tetragonal GaRh2CaGe in I4mm, #107 by optB86b-vdW → V/N 18.0 Å^3/atom
orthorhombic SnCa3F2 in Cmcm, #63, biaxial ε∥ = +1.6%, (001) plane by r²SCAN → V/N 23.4 Å^3/atom
trigonal ZrHf2Se4Te2 in P3m1, #156, external pressure of 3 GPa by rev-vdW-DF2 → V/N 24.6 Å^3/atom
tetragonal Pt3ZrMg2 in P4/mmm, #123 by r2SCAN+SOC → V/N 16.4 Å^3/atom
orthorhombic Ni2Ag2CaSrSi4 in C222, #21 by mBEEF → V/N 17.6 Å^3/atom
orthorhombic HgRbCsGeSe4 in I222, #23 by r²SCAN → V/N 31.8 Å^3/atom
hexagonal LuCsS2 in P6_3/mmc, #194 by WC → V/N 26.8 Å^3/atom
HfRh in Cmcm by r2SCAN+rVV10 → V/N 17.3 Å^3/atom; vs measured: HfRh (Pm-3m): volume = 16.80 Å³/atom (diffraction)